## VS$_{2}$, 2D sheet
SevenNet-0 (machine-learned potential) results
remark: without LO-TO splitting
maximum zone-center phonon frequency (no LO-TO splitting): 347 1/cm

## hexagonal GaS (space group P-6m2), (0001)-plane biaxial strain: +3%
PBE+D3(BJ) results
mean atomic volume: 22.3 A^3/atom
expt.: unstrained GaS (P63/mmc): volume 21.57 Å³/atom (diffraction)